DFT results

r2SCAN predicts that the (001) surface plane of CrVTiC [P4/nmm, No. 129] has an electron work function of 4.0 eV.

r2SCAN gives ReZrSi [Pnma, No. 62] an enthalpy of formation of -0.7 eV/atom.

r2SCAN gives PtMn3N antiperovskite an atomic volume of 13 Å³/atom. In experiments on it, the volume is 12.53 Å³/atom (diffraction).

r2SCAN gives Co2CuGe3 [P21/c] (remark: the magnetic order is undecided) a largest atom-resolved magnetic moment of 0.24 Bohr magnetons, a magnetic polarization J of 0.00 T, an abs((N_↑ − N_↓)/(N_↑ + N_↓)) at E_F of 0.00 % and an energetic preference for ferromagnetism over the lowest-lying alternative ordering of -1 meV per magnetic atom.

r2SCAN+rVV10 predicts that Bi4OTe3IF3 [P3m1, No. 156] has an atomic volume of 25 Å³/atom.

r2SCAN gives Ba3SiO [Pnma] a high-frequency dielectric constant ε_∞ (r2SCAN) of 13.79.

r2SCAN predicts that CuFe3NbHf [R3m, No. 160] has a magnetic moment of 0.0 μB/atom.

r2SCAN predicts that CrMn3NaSe5 [Ama2, No. 40] has a B_0 of 64 GPa.

r2SCAN+U gives ZrPd2CoO6 [P1, No. 1] an atomic volume of 11 Å³/atom.

r2SCAN predicts that NiCo6Cr3H10 [C2/m, No. 12] has an enthalpy of formation of 0.1 eV/atom.

HSE06 predicts that OsScTl4O4F4 [Cmmm, No. 65] has a calculated E_g (direct) of 2.23 eV.

r2SCAN predicts that In3Ge2 [R-3m, No. 166] has a crystal density of 5.98 g cm⁻³, a decomposition energy ΔE_d (compound minus competing phases) of 156 meV per atom, a cohesive energy per atom of 2.84 eV/atom and a D(E_F) of 0.36 per eV per atom.

r2SCAN+U+rVV10 predicts that Bi2CoO5 [Cmc21] has an atomic volume of 14 Å³/atom.

r2SCAN+U gives OsFe2O6 [P42/mnm, No. 136] a largest atom-resolved magnetic moment of 3.89 Bohr magnetons, a magnetic polarization J of 0.00 T, an abs((N_↑ − N_↓)/(N_↑ + N_↓)) at E_F of 0.00 % and an energetic preference for ferromagnetism over the lowest-lying alternative ordering of -28 meV per magnetic atom.

r2SCAN predicts that the (210) surface plane of In3MnTi4 [P4/mmm, No. 123] has a surface energy per unit area of 1.6 J/m².

r2SCAN gives ZrScYO5 [P4mm, No. 99] an atomic volume of 15 Å³/atom.

r2SCAN predicts that the (11-1) surface of V3O7 [C2/c] has an electron work function of 6.2 eV.

r2SCAN gives ZrLa2CaSe6 [P21/c, No. 14] a crystal density of 5.32 g cm⁻³, a decomposition energy ΔE_d (compound minus competing phases) of 42 meV per atom and a cohesive energy per atom of 5.17 eV/atom.

r2SCAN gives MgCa2I6 [P-31m, No. 162] an atomic volume of 38 Å³/atom.

r2SCAN+U predicts that TaFe2NiO6 [P1, No. 1] has a magnetic moment of 0.7 μB/atom.

BEEF-vdW predicts that Ga2Mo4Ti [Pmm2, No. 25] (compare: mixture) has an E_f (BEEF-vdW) of -0.221 eV/atom, a BEEF-vdW ensemble standard deviation of the formation energy of 0.071 eV/atom, an ensemble error estimate for the energy with respect to the mixture of competing phases of 3 meV per atom and a fraction of ensemble samples in which its formation from the competing phases is energetically favourable of 5 %.

r2SCAN+U gives Ti2GeO5 [Pbca, No. 61] a crystal density of 4.29 g cm⁻³ and a decomposition energy ΔE_d (compound minus competing phases) of 34 meV per atom.

PET-MAD, harmonic, on a structure that the potential relaxed and DFT didn't gives In2Hf2Se12P2 [P-1, No. 2] a minimum optical mode frequency at Γ from a machine-learning force field (MLFF, imaginary modes negative) of 18 cm^-1, a maximum phonon frequency at Γ from a machine-learned interatomic potential (no NAC) of 463 cm^-1, a minimum phonon frequency over cell-doubling q-points with a machine-learned interatomic potential (negative values denote imaginary frequencies) of 9 cm^-1, a largest imaginary phonon frequency from a machine-learning potential (given as negative, 0 if none) of 0 cm^-1, a maximum phonon frequency (machine-learning potential) of 468 cm^-1 and a MLIP-predicted mean phonon wavenumber of 154 cm^-1.

r2SCAN+DMFT at 600 K with a fixed double counting, paramagnetic gives Fe3CoSb4 [P2/m] (double counting: fixed, kelvin: 600) a DMFT gap in the paramagnetic phase of 0.0 eV.